Simulation summary

At the HSE06 level, the (110) surface of La2NSeF (C2/m) (7.6 Å film) (remark: doubtful: the cells may differ in a second way, such as a distortion that only some of them made, so their differences needn't come from the stated change) shows a calculated E_gap of 2.58 eV.
At the r²SCAN+D3(BJ) level, Se on the O site in Cs2Li3GaO4 (No. 72) (substitution level 1/16) shows a calculated widest band gap in the vicinity of the Fermi level of 4.178 eV and a calculated gap between the highest occupied and lowest unoccupied levels of 4.178 eV.
According to PBEsol, Hf2Ru(101) (No. 123) (thickness t = 12.3 Å) has a γ_surf of 2.48 J m-2.
At the BEEF-vdW level, Zr2CoNiSb2(110) (No. 122) (thickness t = 8.5 Å) (remark: doubtful: it includes the strain energy of another functional's geometry) shows a γ_surf of 1.33 J m-2.
According to vdW-DF2, CuAsSe (Pnma) (remark: doubtful: it includes the strain energy of another functional's geometry) has a formation enthalpy of -0.08 eV/atom.
According to HSE06, Sc3GaO(110) (No. 63) (thickness t = 12.7 Å) has a calculated E_gap of 0.00 eV.
According to HSE06, ilmenite zinc tin trioxide(10-11) (thickness t = 13.1 Å) has an EA of 4.88 eV.
At the r2SCAN level, Cd substituting for Li in LiAg3Br4 (I-42m) (1 in 4) shows a calculated widest band gap in the vicinity of the Fermi level of 1.767 eV and a calculated gap between the highest occupied and lowest unoccupied levels of 0.000 eV.
According to LDA, Ba2MgBi2(100) (No. 36) (thickness t = 9.9 Å) has a calculated minimum vertical band gap of 0.423 eV.
According to HSE12s, A15 trimolybdenum silicide has a mean density of states in a window of roughly ±0.4 eV centred on EF of 0.399 states/eV per atom.
At the HSE06 level, NaBeP(11-20) (No. 194) (thickness t = 3.7 Å) shows a γ_surf of 0.85 J m-2.
According to PET-OMat-S (machine-learned potential), AuSn2Sb(11-20) (No. 166) (thickness t = 6.3 Å) has a γ_surf of 0.51 J m-2.
At the PBEsol+DMFT level, LiNbIrAl (No. 216) shows a largest screened d-shell local moment in the paramagnetic phase of 0.000 μB and a largest instantaneous d-shell magnetic moment of 1.723 μB.
According to r2SCAN, K substituting for Sr (site 3 of 3) in Sr3Sc4O9 (R3) (1 in 6) has an a of 5.674 Å, a unit-cell edge length c of 23.76 Å, a mean dopant–neighbour distance over the 3 closest atoms of 2.734 Å and a ΔV_atom/V_atom of 0.767 %.
According to r²SCAN+rVV10, Mo on the As site (6-fold site) in α-diarsenic tritelluride (Mo doping level: 12.5%) has a calculated widest band gap in the vicinity of the Fermi level of 0.269 eV and a calculated gap between the highest occupied and lowest unoccupied levels of 0.269 eV. Experiment gives undoped As2Te3 (alpha, monoclinic, C2/m) a band gap of 0.46 eV.
At the PBEsol level, Ru4FeGa5(110) (No. 123) (thickness t = 4.2 Å) shows a magnetic moment per atom of 0.47 μ_B/atom.
At the r2SCAN level, Bi on the W site in Nb4WC2N3 (No. 187) (substitution level 1/4) shows a substitution energy of 6.54 eV.
According to HISS, ordered Mg0.5Zn0.5La(110) (No. 123) (thickness t = 10.7 Å) has a calculated E_gap of 0.00 eV.
At the r2SCAN level, CsCl-type PtAl(110) (thickness t = 6.5 Å) shows an average nearest-neighbor distance of 2.601 Å, an extent of the slab's atomic coordinates along the surface normal of 4.435 Å and a separation of the closest pair of atoms of 2.543 Å.
According to r2SCAN, neutral Ni on the Rh site (site 1 of 2) in RuRh2NiAl4 (No. 38) (supercell size: 32 atoms) has a mean density of states in a window of roughly ±0.4 eV centred on EF of 0.337 states/eV per atom.
At the HISS+SOC level, PbSn2Se2Te(11-20) (No. 156) (thickness t = 6.5 Å) shows a calculated E_gap of 0.81 eV.
At the rVV10 level, CoCuCrS4 (P222) shows an enthalpy of mixing ΔH_mix from the P-42m end members Cu2CrS4 and Co2CrS4 of 6.681 meV atom⁻¹ and a polycrystalline Poisson's ratio ν (Hill average) of 0.299.
According to r²SCAN+SOC, Sn substituting for Au in TiAu4 (C2/m) (1 in 24) has a mean density of states in a window of roughly ±0.4 eV centred on EF of 0.661 states/eV per atom.
At the r2SCAN level, FeCo5Ni12(010) (No. 65) (thickness t = 10.5 Å) shows a mean density of states in a window of roughly ±0.2 eV centred on EF of 0.841 states/eV per atom, an electron spin polarization in an energy window around EF of -73.63 % and a max. atomic spin moment ms of 3.029 μB.